Calculated properties

With DFT-PBEsol, we obtain for Sr8BiSb2AsBr4 (space group Pm) a cell volume per atom of 34.9 Å³/atom.
Calculations on the yttrium nickel antimonide YNi$_4$Sb$_2$ (space group P4$_2$/mnm) with DFT-PBEsol yield a cell volume per atom of 15.7 Å³/atom.
With DFT-PBEsol, we obtain for BaSr$_3$Pd$_2$Ag$_6$Ga$_8$ (space group Fmm2) a cell volume per atom of 21.1 Å³/atom.
Calculations on intermetallic Ni$_3$AgCu$_2$Sn$_2$ (space group Pm) with DFT-r2SCAN yield a cell volume per atom of 14.0 Å³/atom.
With DFT-PBEsol, we obtain for NbWOs6 (space group P-3m1) a cell volume per atom of 14.5 Å³/atom.
With DFT-HSE06, we obtain for the cadmium zinc telluride CdZn$_3$Te$_4$ (space group Pmm2) a cell volume per atom of 30.5 Å³/atom.
With DFT-r2SCAN, we obtain for Sc5SnTe5 (space group C2/m) a cell volume per atom of 27.6 Å³/atom.
Calculations on the tungsten indium oxide WInO$_4$ (space group Cmmm) with r²SCAN+rVV10 yield a cell volume per atom of 11.9 Å³/atom.
Calculations on intermetallic ScPd$_8$ (space group C2/m) with DFT-PBEsol yield a cell volume per atom of 14.9 Å³/atom.
Calculations on intermetallic WAu$_3$ (space group Fm$\bar{3}$m) with MACE-MPA-0 (machine-learned potential) yield a cell volume per atom of 17.2 Å³/atom.
With TPSSh, we obtain for the scandium gold tin sulfide ScAuSnS$_4$ (space group Imma) a cell volume per atom of 22.1 Å³/atom.
With DFT-PBEsol, we obtain for the lanthanum lithium bismuth antimonide La$_6$Li$_6$BiSb$_7$ (space group R3) a cell volume per atom of 24.3 Å³/atom.
Calculations on intermetallic BaYIn$_2$ (space group P4/mmm) with r²SCAN+SOC yield a cell volume per atom of 32.0 Å³/atom.
With MACE-MPA-0 (machine-learned potential), we obtain for Pd10ZnCd (space group P4/mmm) a cell volume per atom of 15.6 Å³/atom.
With r²SCAN+rVV10, we obtain for beta-Co2As2O7 (space group C2/m) a cell volume per atom of 11.8 Å³/atom. As measured, Co2As2O7 (P-1) has a volume of 11.81 Å³/atom (295 K, diffraction).
Calculations on the magnesium aluminum gallium sulfide Mg$_4$Al$_3$GaS$_{10}$ (space group Cm) with r²SCAN+D3(BJ) yield a cell volume per atom of 19.6 Å³/atom.
With MACE-MPA-0 (machine-learned potential), we obtain for intermetallic Zn$_3$Al$_4$Ga (space group R$\bar{3}$m) a cell volume per atom of 16.3 Å³/atom.
Calculations on the scandium aluminum nitride Sc$_6$Al$_2$N (space group Fm$\bar{3}$m) with DFT-PBEsol yield a cell volume per atom of 18.8 Å³/atom.
Calculations on the zirconium hafnium oxide ZrHfO$_4$ (space group I4$_1$/a) with DFT-PBEsol yield a cell volume per atom of 10.9 Å³/atom.
With r²SCAN+rVV10, we obtain for LiScZrCoCu2Al3 (space group Pm) a cell volume per atom of 15.6 Å³/atom.
Calculations on Ti$_6$N$_2$O (space group P$\bar{3}$1m) with DFT-PBEsol yield a cell volume per atom of 12.0 Å³/atom.
With r²SCAN+D3(BJ), we obtain for Pt$_2$S$_3$Se (space group Pm) a cell volume per atom of 19.2 Å³/atom.
Calculations on the titanium cobalt phosphide TiCoP (space group Pnma) with DFT-PBEsol yield a cell volume per atom of 11.8 Å³/atom.
Calculations on intermetallic Hf$_3$Ti$_5$Zn$_2$ (space group Amm2) with PET-MAD-S 1.6 (machine-learned potential) yield a cell volume per atom of 18.2 Å³/atom.